Computed values

compound & space group & case & theory & remark & result & experimental value \\
\hline
triclinic Cs$_2$AlGaC$_4$O$_{12}$ & P$\bar{1}$ & +1% uniaxial strain parallel to [100] & RS-DDH & - & theoretical bandgap 7.96 eV & - \\
trigonal SnZn$_7$S$_7$Se & P3m1 & - & PBEsol & - & theoretical minimum vertical band gap 0.821 eV & - \\
monoclinic MgSn$_2$CdTe$_4$ & P2/m & - & PBEsol & - & cell parameter a 7.429 angstrom; lattice parameter b 4.380 angstrom; c 7.550 angstrom; ρ 6.350 g/cm³; average nearest-neighbor distance ⟨d$_{NN}$⟩ 3.023 angstrom; conventional unit-cell parameter β 109.7 ° & - \\
CuMgAlSe3 & Cm & - & SG4 & - & Voigt–Reuss–Hill shear modulus 19.73 GPa; VRH-averaged elastic modulus E 53.57 GPa; Hill-averaged Poisson ratio 0.358; speed of sound (longitudinal, polycrystalline) 4.564 km/s; polycrystalline transverse sound velocity 2.148 km/s & - \\
Cu2SnSiP4 & Fmm2 & - & N12 & - & D(E) averaged from about 0.4 eV below to about 0.4 eV above E$_F$ 0.404 states/eV per atom & - \\
trigonal KTlZn$_2$P$_2$ & P$\bar{3}$m1 & in the RbTlZn$_2$P$_2$ lattice & HSE06 & - & theoretical minimum vertical band gap 1.691 eV & - \\
hexagonal Mg$_4$CuPdGe$_2$ & P$\bar{6}$m2 & - & PBEsol & - & average volume per atom 17.6 Å3/atom & - \\
tetragonal InB$_3$P$_4$ & P$\bar{4}$m2 & - & PBEsol & - & average volume per atom 14.3 Å3/atom & - \\
trigonal CaAg$_2$S$_2$ & P$\bar{3}$m1 & at p = 10 GPa & WC+SOC & - & direction-averaged hole mass m$_h$ (harmonic mean) 0.381 m0 & - \\
monoclinic CrTa$_2$Se$_4$ & C2/m & - & r²SCAN & doubtful: it includes the strain energy of another functional's geometry & formation energy from the elements -0.82 eV/atom & - \\
rhombohedral Hg$_7$Se$_6$Te & R3m & - & SevenNet-l3i5 (machine-learned potential) & - & Voigt–Reuss–Hill shear modulus 12.18 GPa; VRH-averaged elastic modulus E 33.27 GPa; elastic stiffness coefficient c$_{11}$ 61.99 GPa; elastic stiffness coefficient c$_{12}$ 33.27 GPa; elastic stiffness coefficient c$_{13}$ 29.11 GPa; elastic stiffness coefficient c$_{33}$ 64.48 GPa & - \\
scheelite-type LuVO4 & I41/a & +2.4% uniaxial strain along [100], other dimensions held & HSE06 & - & theoretical minimum vertical band gap 4.081 eV & LuVO4 (I41/amd): optical gap = 3.76 eV (at an unstated temperature, by optical absorption, on a single crystal) \\
W2MoCo2Si4 & P3m1 & - & TASK & - & D(E) averaged from about 0.2 eV below to about 0.2 eV above E$_F$ 0.278 states/eV per atom & - \\
orthorhombic Sr$_3$SnH$_2$ & Cmcm & - & HSE06 & - & average volume per atom 27.1 Å3/atom & - \\
CrO & P42/mmc & -1.6% biaxial strain in the (001) plane & WC & - & largest atomic spin magnetic moment 2.921 Bohr magnetons & - \\
rhombohedral Ga$_5$Al$_3$As$_8$ & R3m & - & EV93 & - & electron effective mass 0.09 m0 & - \\
tetragonal magnesium boron nitride & P4/mmm & +1% uniaxial strain parallel to [001] & PBEsol & - & average volume per atom 10.7 Å3/atom & unstrained Mg3BN3 (P63/mmc): volume = 12.46 Å³/atom (diffraction) \\
orthorhombic selenium dioxide & Pmc2$_1$ & ε$_{biax}$ = +2% in the (010) plane & DSH & - & theoretical bandgap 6.32 eV & - \\
rhombohedral Na$_2$Mn$_3$Cl$_8$ & R$\bar{3}$m & moments aligned in the same direction & optPBE-vdW & - & largest atomic spin magnetic moment 4.456 Bohr magnetons & - \\
RbZnCrF6 & P312 & - & rMGGAC & doubtful & electron effective mass 9.06 m0 & - \\
cubic cadmium polonide & F$\bar{4}$3m & - & r²SCAN & - & theoretical bandgap 0.00 eV & - \\
Ti2SiSbTe2 & #115 & - & LDA & - & D(E) averaged from about 0.2 eV below to about 0.2 eV above E$_F$ 0.411 states/eV per atom & - \\
orthorhombic NbW$_3$S$_4$Se$_4$ & Imm2 & +1% uniaxial strain parallel to [001] & GFN1-xTB (tight binding) & - & theoretical bandgap 0.00 eV & - \\
tetragonal MgSn$_3$O$_4$ & P4mm & - & MACE-MPA-0+D3(BJ) (machine-learned potential) & - & average volume per atom 17.7 Å3/atom & - \\